We ran SevenNet-0 (machine-learned potential) on Au2Ni3 (R-3m) and found that its energy of formation is 0.2 eV/atom. When a (0001)-oriented corundum vanadium sesquioxide surface (R-3c) (4.7 Å thick) is calculated with DFT-PBEsol, the work function is 3.2 eV. In the lab, V2O3 (R-3c) shows a work function of 4.9 eV (average for clean surface). We ran PET-OMat-S (machine-learned potential) on a (10-10)-oriented Al3Pt2 surface (P-3m1) (7.3 Å thick) and found that its surface energy is 1.8 J/m2. When a (001)-oriented rock-salt lead selenide surface (15.4 Å thick) is calculated with PBE0@PBE, the electron affinity is 3.3 eV. When PbSe (Fm-3m) is measured, the electron affinity is 4.2 eV. When a 2D form of In6Te2SSe3 is calculated with PBE+D3(BJ) (remark: doubtful), the ionization energy is 5.7 eV. When ReW2Mo (Ama2) is calculated with rSCAN (remark: doubtful: it includes the strain energy of another functional's geometry), the energy of mixing from W3Re and Mo3Re in the Pm-3n structure is -5.025 meV/atom. We ran PBE+D3(BJ) on antimony trisulfide (Sb2S3) (C2/m) and found that its volume is 24 Å³/atom. Measurements on Sb2S3 (Pnma) find a volume of 24.22 Å³/atom (128 K, diffraction). We ran DFT-r2SCAN on an As-on-P substitution (next to 6 Hf and 3 Ru) in RuHfP (P31m) (1/9 substitution) and found that its lattice constant a is 6.421 Å, its lattice constant c is 3.775 Å, its mean distance from the doped site to its 9 nearest neighbours is 2.677 Å and its change in volume per atom is 0.911 %. We ran MACE-MPA-0 (machine-learned potential) on a (11-20)-oriented LiRbO surface (P6_3/mmc) (5.1 Å thick) and found that its surface energy is 0.3 J/m2. When O substituting for N (site 2 of 2) in Nb4CN2 (I-4m2) (1 in 10) is calculated with DFT-r2SCAN, the density of states within about 0.4 eV of the Fermi level is 0.427 states/eV per atom. When the (11-20) surface of Si2CGe (P3m1) (5.3 Å film) is calculated with DFT-PBE, the work function is 5.1 eV. We ran DFT-PBEsol on a (110)-oriented chalcopyrite cadmium germanium arsenide surface (6.3 Å thick) and found that its electron affinity is 4.8 eV.